{"formula": "In4 S3 Te3", "sg": "C2/m, no. 12", "case": "(100) plane strained biaxially by -2%", "xc": "r2SCAN+rVV10", "density of states within about 0.2 eV of the Fermi level [states/eV per atom]": 0.122, "energy relative to the unstrained cell [meV/atom]": 7.177, "mean in-plane stress, positive in tension [GPa]": -2.086}
{"formula": "Al1 N2 Sc1", "sg": "P3m1, no. 156", "xc": "DFT-PBE", "calculated smallest direct gap [eV]": 3.236}
{"formula": "C2 Si1 W1", "sg": "Pm, no. 6", "xc": "PET-OMAD-S (machine-learned potential)", "bulk modulus [GPa]": 227}
{"formula": "Cd1 Mg1 Te2", "sg": "P3m1, no. 156", "xc": "DFT-PBEsol", "volume [Å³/atom]": 33.9}
{"formula": "Sr2TiMnO6", "sg": "P4/mmm", "case": "+1.6% biaxial strain in the (001) plane, other dimensions held", "xc": "DFT-PBE", "remark": "not the ground state", "net moment [μB/atom]": 0.30}
{"formula": "C54-TiSi2", "xc": "DFT (LDA)", "lattice constant a [Å]": 4.735, "lattice constant b [Å]": 8.137, "lattice constant c [Å]": 8.444, "density [g/cm³]": 4.248, "mean distance to the nearest neighbour [Å]": 2.508, "shortest distance from Si to its first shell of neighbours [Å]": 2.503, "lab value": "a = 4.8, b = 8.268, c = 8.552 Å (diffraction, on the paper's own axes), density 4 g/cm³ (300 K)"}
{"formula": "cubic antiperovskite Li3OCl", "case": "(111) plane strained biaxially by +2.25%", "xc": "GW (G0W0 from PBE)", "calculated band gap [eV]": 6.99}
{"formula": "BaPb2Sn3O9", "sg": "P4/mmm", "xc": "DFT-PBE", "lattice constant a [Å]": 4.148, "lattice constant c [Å]": 12.43, "density [g/cm³]": 8.163, "mean distance to the nearest neighbour [Å]": 2.240, "shortest distance from Sn to its first shell of neighbours [Å]": 2.056, "longest distance from Sn to its first shell of neighbours [Å]": 2.103}
{"formula": "La1 O6 Rb1 Ru2", "sg": "P4/mmm, no. 123", "xc": "DFT-r2SCAN", "net moment [μB/atom]": 0.40}
{"formula": "Ba1 Ca1 O6 Ti2", "sg": "Fm-3m, no. 225", "xc": "DFT-PBE", "calculated band gap [eV]": 1.81}
{"formula": "Ba1 O6 Sr1 Ti2", "sg": "P4mm, no. 99", "case": "(001) plane strained biaxially by +3%", "xc": "CHGNet 0.3.0 (machine-learned potential)", "energy relative to the unstrained cell [meV/atom]": 17.08, "mean in-plane stress, positive in tension [GPa]": 6.909}
{"formula": "Ta3Nb2C5", "sg": "C2/m", "xc": "PET-OMat-S (machine-learned potential)", "volume [Å³/atom]": 11.3}